First-principles data

MACE-MPA-0+D3(BJ) (machine-learned potential) run on MgGeO3 in R-3c finished: C44 = 52.99 GPa, Voigt-Reuss-Hill Poisson ratio ν_VRH = 0.268, speed of sound (longitudinal, polycrystalline) = 6.737 km s⁻¹, polycrystalline transverse sound velocity = 3.792 km s⁻¹, elastic Debye temperature θD = 564.4 K; vs experiment: MgGeO3 (ilmenite structure, R-3): longitudinal speed of sound 7.97 km/s (polycrystal), transverse speed of sound 4.21 km/s (polycrystal)
PET-OMat-S (machine-learned potential) run on AlCdInO4 in R3m finished: C44 = 34.49 GPa, Voigt-Reuss-Hill Poisson ratio ν_VRH = 0.364, speed of sound (longitudinal, polycrystalline) = 5.841 km s⁻¹, polycrystalline transverse sound velocity = 2.700 km s⁻¹, elastic Debye temperature θD = 388.1 K
DFT (PBE) run on MgO in Fm-3m, at 3 GPa finished: C44 = 146.7 GPa, Voigt-Reuss-Hill Poisson ratio ν_VRH = 0.193, speed of sound (longitudinal, polycrystalline) = 9.696 km s⁻¹, polycrystalline transverse sound velocity = 5.982 km s⁻¹, elastic Debye temperature θD = 931.5 K; vs experiment: MgO (Fm-3m) at ambient pressure: C44 148 GPa (single crystal, 293 K, ultrasonic), Poisson's ratio 0.18 (298 K), longitudinal speed of sound 9.661 km/s, Debye temperature 946 K (calorimetric, low-temperature limit); MgO (periclase, Fm-3m): transverse speed of sound 6.05 km/s (298 K, isotropic aggregate (VRH))
MACE-MPA-0 (machine-learned potential) run on CHfN2Ti2 in I4/mmm finished: C44 = 155.1 GPa, Voigt-Reuss-Hill Poisson ratio ν_VRH = 0.226, speed of sound (longitudinal, polycrystalline) = 7.891 km s⁻¹, polycrystalline transverse sound velocity = 4.697 km s⁻¹, elastic Debye temperature θD = 705.3 K
DFT (PBE) run on Ir3Nb in Pm-3m finished: C44 = 248.1 GPa, Voigt-Reuss-Hill Poisson ratio ν_VRH = 0.233, speed of sound (longitudinal, polycrystalline) = 5.641 km s⁻¹, polycrystalline transverse sound velocity = 3.327 km s⁻¹, elastic Debye temperature θD = 444.9 K
PET-OMAD-S (machine-learned potential) run on MoSb in P-6m2 finished: C44 = 141.9 GPa, Voigt-Reuss-Hill Poisson ratio ν_VRH = 0.288, speed of sound (longitudinal, polycrystalline) = 5.112 km s⁻¹, polycrystalline transverse sound velocity = 2.791 km s⁻¹, elastic Debye temperature θD = 346.7 K
DFT (PBEsol) run on B2 MgAu in Pm-3m finished: C44 = 58.60 GPa, Voigt-Reuss-Hill Poisson ratio ν_VRH = 0.341, speed of sound (longitudinal, polycrystalline) = 3.595 km s⁻¹, polycrystalline transverse sound velocity = 1.765 km s⁻¹, elastic Debye temperature θD = 228.2 K
PET-OMat-S (machine-learned potential) run on NbTaW2 in P4/mmm finished: C44 = 52.18 GPa, Voigt-Reuss-Hill Poisson ratio ν_VRH = 0.379, speed of sound (longitudinal, polycrystalline) = 4.477 km s⁻¹, polycrystalline transverse sound velocity = 1.975 km s⁻¹, elastic Debye temperature θD = 257.6 K
MACE-MPA-0 (machine-learned potential) run on Hf2CO in R-3m finished: C44 = 93.07 GPa, Voigt-Reuss-Hill Poisson ratio ν_VRH = 0.280, speed of sound (longitudinal, polycrystalline) = 5.241 km s⁻¹, polycrystalline transverse sound velocity = 2.899 km s⁻¹, elastic Debye temperature θD = 417.8 K
PET-OMat-S (machine-learned potential) run on CN2NbW2 in P3m1 finished: C44 = 163.8 GPa, Voigt-Reuss-Hill Poisson ratio ν_VRH = 0.258, speed of sound (longitudinal, polycrystalline) = 6.831 km s⁻¹, polycrystalline transverse sound velocity = 3.904 km s⁻¹, elastic Debye temperature θD = 585.4 K
PET-OMAD-S (machine-learned potential) run on C14 SrMg2 in P63/mmc finished: C44 = 11.61 GPa, Voigt-Reuss-Hill Poisson ratio ν_VRH = 0.280, speed of sound (longitudinal, polycrystalline) = 4.081 km s⁻¹, polycrystalline transverse sound velocity = 2.257 km s⁻¹, elastic Debye temperature θD = 239.9 K
DFT (PBEsol) run on Al2PtRh in P4/mmm finished: C44 = 100.0 GPa, Drude plasma energy ħω_p averaged over directions = 6.326 eV, in-plane Drude plasma frequency = 7.122 eV, c-axis Drude plasma frequency = 4.316 eV, direction-averaged ρλ = 9.853 10⁻¹⁶ Ω m², (ρλ)_ab = 7.571 10⁻¹⁶ Ω m²
PET-OMat-S (machine-learned potential) run on AlCoIrTi in P4mm finished: C44 = 99.29 GPa, Voigt-Reuss-Hill Poisson ratio ν_VRH = 0.318, speed of sound (longitudinal, polycrystalline) = 5.364 km s⁻¹, polycrystalline transverse sound velocity = 2.770 km s⁻¹, elastic Debye temperature θD = 387.2 K
PET-OMAD-S (machine-learned potential) run on GeSi7 in R3m finished: C44 = 43.77 GPa, Voigt-Reuss-Hill Poisson ratio ν_VRH = 0.258, empirically estimated Vickers hardness = 7.417 GPa, speed of sound (longitudinal, polycrystalline) = 7.401 km s⁻¹, polycrystalline transverse sound velocity = 4.226 km s⁻¹, elastic Debye temperature θD = 512.4 K
MACE-MPA-0 (machine-learned potential) run on MoN3Ta2 in P-6 finished: C44 = 83.36 GPa, Voigt-Reuss-Hill Poisson ratio ν_VRH = 0.391, speed of sound (longitudinal, polycrystalline) = 5.506 km s⁻¹, polycrystalline transverse sound velocity = 2.329 km s⁻¹, elastic Debye temperature θD = 353.0 K
DFT-LDA run on GeSSe in P3m1 finished: C44 = 11.34 GPa, Voigt-Reuss-Hill Poisson ratio ν_VRH = 0.279
SevenNet-0 (machine-learned potential) run on TaTiW2 in P4mm finished: C44 = 12.92 GPa, Voigt-Reuss-Hill Poisson ratio ν_VRH = 0.448, speed of sound (longitudinal, polycrystalline) = 3.908 km s⁻¹, polycrystalline transverse sound velocity = 1.205 km s⁻¹, elastic Debye temperature θD = 160.6 K
DFT (PBE) run on GeHfNi in F-43m finished: C44 = 84.89 GPa, Voigt-Reuss-Hill Poisson ratio ν_VRH = 0.260, speed of sound (longitudinal, polycrystalline) = 4.981 km s⁻¹, polycrystalline transverse sound velocity = 2.838 km s⁻¹, elastic Debye temperature θD = 366.0 K
DFT (PBEsol) run on AuGa2 in Fm-3m finished: C44 = 26.47 GPa, Voigt-Reuss-Hill Poisson ratio ν_VRH = 0.398, speed of sound (longitudinal, polycrystalline) = 3.367 km s⁻¹, polycrystalline transverse sound velocity = 1.384 km s⁻¹, elastic Debye temperature θD = 175.6 K; vs experiment: Debye temperature 192 K (calorimetric, specific heat at 1.4-4.2 K)
PET-OMat-S (machine-learned potential) run on YLi2B2C in I4/mmm finished: C44 = 26.07 GPa, Voigt-Reuss-Hill Poisson ratio ν_VRH = 0.295
DFT (PBEsol) run on InLi2Mg in Fm-3m finished: C44 = 44.09 GPa, Voigt-Reuss-Hill Poisson ratio ν_VRH = 0.214
PET-OMAD-S (machine-learned potential) run on VWSi4 in P4/mmm finished: C44 = 171.0 GPa, Voigt-Reuss-Hill Poisson ratio ν_VRH = 0.189, speed of sound (longitudinal, polycrystalline) = 7.325 km s⁻¹, polycrystalline transverse sound velocity = 4.537 km s⁻¹, elastic Debye temperature θD = 634.3 K
PET-OMAD-S (machine-learned potential) run on MgO2Zn in P3m1 finished: C44 = 40.05 GPa, Voigt-Reuss-Hill Poisson ratio ν_VRH = 0.357, speed of sound (longitudinal, polycrystalline) = 6.549 km s⁻¹, polycrystalline transverse sound velocity = 3.089 km s⁻¹, elastic Debye temperature θD = 453.8 K
PET-OMAD-S (machine-learned potential) run on Al5TaTi2 in P4/mmm finished: C44 = 89.44 GPa, Voigt-Reuss-Hill Poisson ratio ν_VRH = 0.230, speed of sound (longitudinal, polycrystalline) = 6.230 km s⁻¹, polycrystalline transverse sound velocity = 3.690 km s⁻¹, elastic Debye temperature θD = 485.8 K
Stillinger-Weber (force field) run on Zn2HgSeTe2 in I-4m2 finished: C44 = 27.55 GPa, Voigt-Reuss-Hill Poisson ratio ν_VRH = 0.336, speed of sound (longitudinal, polycrystalline) = 3.565 km s⁻¹, polycrystalline transverse sound velocity = 1.772 km s⁻¹, elastic Debye temperature θD = 194.9 K
DFT (PBEsol) run on zinc-blende GaP in F-43m finished: C44 = 67.35 GPa, Voigt-Reuss-Hill Poisson ratio ν_VRH = 0.242, empirically estimated Vickers hardness = 8.007 GPa, speed of sound (longitudinal, polycrystalline) = 6.119 km s⁻¹, polycrystalline transverse sound velocity = 3.571 km s⁻¹, elastic Debye temperature θD = 433.6 K; vs experiment: C44 70.47 GPa (single crystal, 300 K), Poisson's ratio 0.31 (single crystal), Knoop hardness 9.5 GPa, longitudinal speed of sound 6.32 km/s (298 K), transverse speed of sound 3.75 km/s, Debye temperature 446 K (300 K)
PET-OMat-S (machine-learned potential) run on AlCoRhTi in P4mm finished: C44 = 85.44 GPa, Voigt-Reuss-Hill Poisson ratio ν_VRH = 0.325, speed of sound (longitudinal, polycrystalline) = 5.991 km s⁻¹, polycrystalline transverse sound velocity = 3.052 km s⁻¹, elastic Debye temperature θD = 428.1 K
PET-OMAD-S (machine-learned potential) run on Br4K2Pd in P4/mmm finished: C44 = 5.95 GPa, Voigt-Reuss-Hill Poisson ratio ν_VRH = 0.253, speed of sound (longitudinal, polycrystalline) = 2.404 km s⁻¹, polycrystalline transverse sound velocity = 1.381 km s⁻¹, elastic Debye temperature θD = 142.3 K
PET-OMAD-S (machine-learned potential) run on tetragonal rutile O2Sn, starting from orthorhombic Pnnm finished: C44 = 87.47 GPa, energy relative to the rutile phase = 0.000 meV/atom, Voigt-Reuss-Hill Poisson ratio ν_VRH = 0.381; vs experiment: C44 103.1 GPa (cassiterite (rutile structure), 298 K), Poisson's ratio 0.29 (298 K)
PET-OMat-S (machine-learned potential) run on Cu2TaTi in P4/mmm finished: C44 = 78.61 GPa, Voigt-Reuss-Hill Poisson ratio ν_VRH = 0.383
PET-OMAD-S (machine-learned potential) run on collapsed tetragonal As2CaFe2 finished: C44 = 59.56 GPa, Voigt-Reuss-Hill Poisson ratio ν_VRH = 0.233, speed of sound (longitudinal, polycrystalline) = 5.306 km s⁻¹, polycrystalline transverse sound velocity = 3.130 km s⁻¹, elastic Debye temperature θD = 411.5 K; vs experiment: Debye temperature 267 K (single crystal, calorimetric, relaxation calorimetry)
PET-OMAD-S (machine-learned potential) run on CHfNTi in P3m1 finished: C44 = 4.67 GPa, Voigt-Reuss-Hill Poisson ratio ν_VRH = 0.377; vs experiment: CHfNTi (alloy, Fm-3m): Poisson's ratio 0.21 (sound velocity)